DFT results

| Crystal | Space group | System | Theory | Remark | Result | experiment |
|---|---|---|---|---|---|---|
| Co4Ni4Si3Ge | Pm | uniaxial [010] strain of +1% | DFT (PBE) | - | density of states within about 0.4 eV of the Fermi level 0.774 states/eV per atom; energy relative to the unstrained cell 0.800 meV/atom; uniaxial stress, positive in tension 2.244 GPa | - |
| tin monosulfide | - | 2D slab, +3.2% uniaxial strain along the shortest lattice vector, other dimensions fixed | hybrid DFT (HSE06) | doubtful: the k-points may have missed a band edge, or a crossing of bands | ionization potential 5.0 eV | - |
| PtNiSi | P63/mmc | at 5 GPa | DFT (PBEsol) | - | change in volume -1.968 % | - |
| CdZn3Te4 | Cm | - | HSE06@PBE | - | theoretical smallest direct gap 1.890 eV | - |
| ZrIr6Ge3Si3 | P-6m2 | - | DFT (r2SCAN) | - | density of states within about 0.4 eV of the Fermi level 0.230 states/eV per atom | - |
| SrFeOTe | Cmcm | - | HSEsol | - | net magnetic moment 1.0 μB per atom | - |
| LaAu3SiAl | P2/m | uniaxial [100] strain of -3% | DFT (PBE) | - | longest distance from La to its first shell of neighbours 3.644 Å; mean transverse strain 1.020 % | - |
| Sc5AlN6 | C2/m | under biaxial strain of -2% in the (001) plane | DFT (PBE) | - | energy relative to the unstrained cell 13.95 meV/atom; mean in-plane stress, positive in tension -10.16 GPa | - |
| Fe4Pd2PtNi | C2/m | - | MACE-MPA-0 (machine-learned potential) | - | bulk modulus 175 GPa | - |
| ZrHf3O8 | C222 | - | DFT (PBE) | - | formation energy -3.5 eV per atom | - |
| GeSi2C2Sn | P3m1 | - | DFT (PBEsol) | - | density of states within about 0.4 eV of the Fermi level 0.133 states/eV per atom | - |
| InAlPAs | P3m1 | - | DFT (PBEsol) | - | formation energy -0.3 eV per atom | - |
| wurtzite SiGe | P63mc | - | Tersoff (force field) | - | bulk modulus 86 GPa | - |
| PdTeSe | C2/m | - | DFT (PBE) | - | shortest distance from Pd to its first shell of neighbours 2.569 Å; longest distance from Pd to its first shell of neighbours 2.705 Å | - |
| Sr2HfTiO6 | Amm2 | - | BLYP+U | doubtful | hole mass (harmonic mean over directions) 1.434 m_e | - |
| iron mononitride | Fm-3m | - | DFT (PBE) | not the ground state | density 6.927 g/cm³; mean distance to the nearest neighbour 2.031 Å; lattice constant a 4.061 Å; mean distance from the Fe site to its 6 nearest neighbours 2.031 Å | - |
| Mg2Sn2STe3 | Pmmm | - | DFT (PBE) | - | formation energy -0.5 eV per atom | - |
| HfSnSi2O8 | I-4m2 | - | DFT (PBE) | - | bulk modulus 198 GPa | - |
| Pt2GaSb | Pmn21 | under biaxial strain of +2.4% in the (001) plane | WC | - | density of states within about 0.2 eV of the Fermi level 0.289 states/eV per atom; energy relative to the unstrained cell 10.43 meV/atom; mean in-plane stress, positive in tension 3.704 GPa | - |
| CdZnSSe | Pmm2 | at 1 GPa | LDA (VWN) | - | theoretical band gap 0.8 eV | Cd0.5Zn0.5S0.5Se0.5 (wurtzite, P63mc): band gap = 2.45 eV (film, 300 K, optical transmission) |
| ScInN2 | P3m1 | - | DFT (r2SCAN) | - | theoretical smallest direct gap 1.797 eV | - |
| Zr3Ge3N8 | R3 | +2.4% biaxial strain in the (0001) plane | DFT (PBE) | - | lattice constant a 10.33 Å; lattice constant c 6.397 Å; density 5.089 g/cm³; mean distance to the nearest neighbour 1.927 Å; shortest distance from N to its first shell of neighbours 1.863 Å; longest distance from N to its first shell of neighbours 2.092 Å | - |
| MgZnO2 | P3m1 | -3% biaxial strain in the (10-10) plane | DFT (PBEsol) | - | hole mass (harmonic mean over directions) 1.198 m_e; energy relative to the unstrained cell 19.38 meV/atom; mean in-plane stress, positive in tension -11.38 GPa | - |
| NbW2TaSe8 | P3m1 | - | DFT (PBEsol) | - | density of states within about 0.4 eV of the Fermi level 0.371 states/eV per atom | - |
| Cd5SSe2Te2 | R3m | uniaxial [0001] strain of -0.5% | DFT (PBE) | - | mean transverse strain 0.148 % | - |
| Ru3Ir5 | Amm2 | +2.4% (001) biaxial strain, out-of-plane dimension fixed | DFT (r2SCAN) | - | energy relative to the unstrained cell 40.25 meV/atom; mean in-plane stress, positive in tension 18.20 GPa | - |
| BiAlO3 | R32 | - | MACE-MPA-0+D3(BJ) (machine-learned potential) | - | formation energy -2.1 eV per atom | - |
| thortveitite (scandium disilicate) | C2/m | - | DFT (r2SCAN) | - | volume 12 Å³ per atom | volume = 11.47 Å³/atom (diffraction) |
| RuCo4Si10 | I4/mmm | under biaxial strain of -2% in the (001) plane | DFT (PBE) | - | strain normal to the (001) plane 2.878 % | - |
| MgAl2TiO6 | P4/mmm | - | SCAN | - | volume 9 Å³ per atom | - |
| orthorhombic Ca3Mn2O7 | Cmc21 | uniaxial [001] strain of +3% | DFT (PBEsol) | doubtful | hole mass (harmonic mean over directions) 5.448 m_e | - |
| CoNi3Si4 | Pm | at 12 GPa | vdW-DF-cx | - | density of states within about 0.2 eV of the Fermi level 0.280 states/eV per atom | - |